DFT results

formula & space group & system & theory & remark & result & experiment \\
\hline
hexagonal Ti5Si3 (titanium silicide) & #193 & Ti-site Nb (Nb_Ti) (15-fold site), x_Nb = 5% & LDA & - & near-Fermi-level density of states (DOS, window half-width ≈ 0.4 eV) 0.754 states/eV per atom & - \\
tetragonal Zr-Ag compound Zr2Ag3 & #139 & - & r2SCAN & - & volume 19.7 Å^3/atom & - \\
TaCo2Al5 & I4/mmm & (100) surface, 3.9 Å film & HSE06 & doubtful: it includes the strain energy of another functional's geometry & surface energy per unit area 1.91 J m⁻² & - \\
Ag2ZnBr4 & P-42m & - & GFN1-xTB (tight binding) & - & effective mass of electrons 0.74 m0 & - \\
tetragonal Ca2B2SiO7 & #113 & - & r2SCAN & - & volume 10.1 Å^3/atom & volume = 10.19 Å³/atom (diffraction) \\
monoclinic BiSb3S6 & #11 & - & r2SCAN & doubtful: it includes the strain energy of another functional's geometry & formation enthalpy -0.31 eV atom⁻¹ & - \\
trigonal NbS (niobium sulfide) & #164 & Nb-site vanadium, substitution level 1/18 & PBEsol & - & substitution energy E_sub 0.34 eV & - \\
double perovskite Sr2AlNbO6 & - & Nb-site Ir (Ir_Nb), substitution level 1/4 & vdW-DF & doubtful: it includes the strain energy of another functional's geometry & substitution energy E_sub 8.25 eV & - \\
hexagonal Mn-Ni-Zn compound MnNi6Zn & #187 & neutral Ni monovacancy (V_Ni) (site 1 of 2), 24 atoms per supercell, pure elements as reference & PBEsol & - & E_f 1.64 eV & - \\
TaNb6 & I4/mmm & neutral Ta-on-Nb antisite (site 2 of 3), 35-atom cell, Ta-rich & OFR2 & doubtful: it includes the strain energy of another functional's geometry & E_f -0.01 eV & - \\
hexagonal Ba2PbBr3I3 & #189 & - & r2SCAN-L & - & hole conductivity effective mass (directional harmonic mean) 0.887 m0 & - \\
Hf3GaN & Cmcm & neutral Hf vacancy (15-fold site), 30-atom cell, from the pure elements & PBEsol & - & E_f 3.40 eV & - \\
monoclinic LiBa2AlS4 (lithium barium aluminum sulfide) & #11 & (100) slab, 13.7 Å slab & HSE06 & - & ionization potential 5.85 eV & - \\
orthorhombic BiAsS3 & #62 & - & r2SCAN & doubtful: it includes the strain energy of another functional's geometry & formation enthalpy -0.25 eV atom⁻¹ & - \\
rhombohedral BaSrPtGe (barium strontium platinum germanide) & #160 & Ge-site Al (Al_Ge), substitution level 1/7 & HSE06 & - & substitution energy E_sub 0.28 eV & - \\
ZrPbO4 & I41/a & (110) surface, 5.5 Å film & WC & - & theoretical bandgap 0.69 eV & - \\
monoclinic Ca2ScBiO6 (calcium scandium bismuth oxide) & #14 & (010) slab, 8.6 Å slab & PBEsol & - & surface energy per unit area 1.25 J m⁻² & - \\
orthorhombic Sc2Nb3Ge3 (scandium niobium germanide) & #38 & Ge-site As (As_Ge) (site 2 of 4), substitution level 1/12 & r2SCAN & - & near-Fermi-level density of states (DOS, window half-width ≈ 0.4 eV) 0.498 states/eV per atom & - \\
orthorhombic MgVGaO4 (magnesium vanadium gallium oxide) & #74 & vanadium-site Mn (Mn_V), substitution level 1/4 & HSE06 & - & net spin magnetisation per cell 10 μB; largest atomic spin magnetic moment 3.832 μB & - \\
tetragonal ZrGe5N8 & #82 & neutral Ge monovacancy (V_Ge) (site 1 of 2), 28 atoms per supercell, pure elements as reference & r2SCAN+D3(BJ) & doubtful: it includes the strain energy of another functional's geometry & E_f 7.83 eV & - \\
tetragonal Hf-Ru-Zn compound Hf2RuZn & #123 & - & r2SCAN & - & formation enthalpy -0.52 eV atom⁻¹ & - \\
La-Y-In-Ga compound LaYInGa & - & film, in (110) orientation,, approximately 8 Å thick & rev-vdW-DF2 & - & electron work function 3.63 eV & - \\
tetragonal Y-Sc-Ru-Ag compound YScRuAg & #99 & - & HSE06 & doubtful: it includes the strain energy of another functional's geometry & formation enthalpy -0.54 eV atom⁻¹ & - \\
tetragonal Pt-Ni-Sn compound Pt4Ni3Sn(100) surface & #139 & 5.8 Å slab & HSE06 & doubtful & electron work function 4.67 eV & - \\
orthorhombic Y-Cu compound Y3Cu2(100) surface & #65 & 8.9 Å slab & LDA & - & electron work function 3.40 eV & - \\
monoclinic LaInO3 (lanthanum indium oxide) & #11 & (010) slab, 6.1 Å slab & HISS+SOC & - & electron affinity 1.93 eV & - \\
Ba3W2O9 & R-3c & Ce substituting for W, 1 in 4 & r2SCAN & - & net spin magnetisation per cell 2 μB; largest atomic spin magnetic moment 0.395 μB & - \\
monoclinic Sc6As3PS2 & #12 & neutral P-on-As antisite (P_As) (site 1 of 2), supercell size: 36 atoms & HSE06 & - & near-Fermi-level density of states (DOS, window half-width ≈ 0.4 eV) 0.247 states/eV per atom & - \\
monoclinic W-Al compound WAl5 & #15 & - & AM05 & - & near-Fermi-level density of states (DOS, window half-width ≈ 0.4 eV) 0.267 states/eV per atom & - \\
rhombohedral IrNi2AgO6 (iridium nickel silver oxide) & #146 & - & r2SCAN & doubtful & near-Fermi-level density of states (DOS, window half-width ≈ 0.4 eV) 0.564 states/eV per atom; DOS spin polarization near EF 5.32 %; largest atomic spin magnetic moment 1.437 μB & - \\
orthorhombic PbO2 (lead oxide) & #62 & Pb-site Pd (Pd_Pb), substitution level 1/8 & LDA & doubtful: it includes the strain energy of another functional's geometry & substitution energy E_sub 1.61 eV & - \\
Cs2Ag2ZrS3Se & P1 & neutral Zr-on-Ag antisite (site 2 of 2), 36-atom cell & PBEsol & - & net spin magnetisation per cell 1 μB; largest atomic spin magnetic moment 0.212 μB & - \\